DFT results

PtTe in P6$_3$/mmc, No. 194
functional: DFT-PBEsol
room-temperature resistivity: 24.1 uOhm cm

AlB2-type YB$_2$ in P6/mmm, No. 191, under uniaxial strain of +2% in the [11$\bar{2}$0] direction
functional: DFT-PBEsol
room-temperature resistivity: 13.7 uOhm cm
experiment: unstrained YB2 (P6/mmm): resistivity 39 μΩ cm (300 K)

Nb$_2$AlC MAX phase in P6$_3$/mmc, No. 194
functional: DFT-r2SCAN
room-temperature resistivity: 16.1 uOhm cm
experiment: resistivity 29.4 μΩ cm (ceramic)

W$_3$Ta in P4$_2$/mmc, No. 131
functional: DFT-PBEsol
room-temperature resistivity: 26.7 uOhm cm

hcp Sc in P6$_3$/mmc, No. 194, external pressure of 1.5 GPa
functional: DFT-r2SCAN
room-temperature resistivity: 55.8 uOhm cm
experiment: Sc (α, P63/mmc) at ambient pressure: resistivity 56.2 μΩ cm (298 K)

Ni$_3$Si in Pm$\bar{3}$m, No. 221, external pressure of 3 GPa
functional: DFT-r2SCAN
remark: doubtful
room-temperature resistivity: 35.5 uOhm cm
experiment: Ni3Si (Pm-3m) at ambient pressure: resistivity 90 μΩ cm (295 K, upper end of the range 80–90 quoted in a review's table)

TiSb$_2$ in I4/mcm, No. 140, under biaxial strain of +1.5% in the (001) plane, other dimensions fixed
functional: DFT-PBEsol
remark: doubtful
room-temperature resistivity: 52.8 uOhm cm

C15 YAl$_2$
functional: DFT-r2SCAN
room-temperature resistivity: 28.8 uOhm cm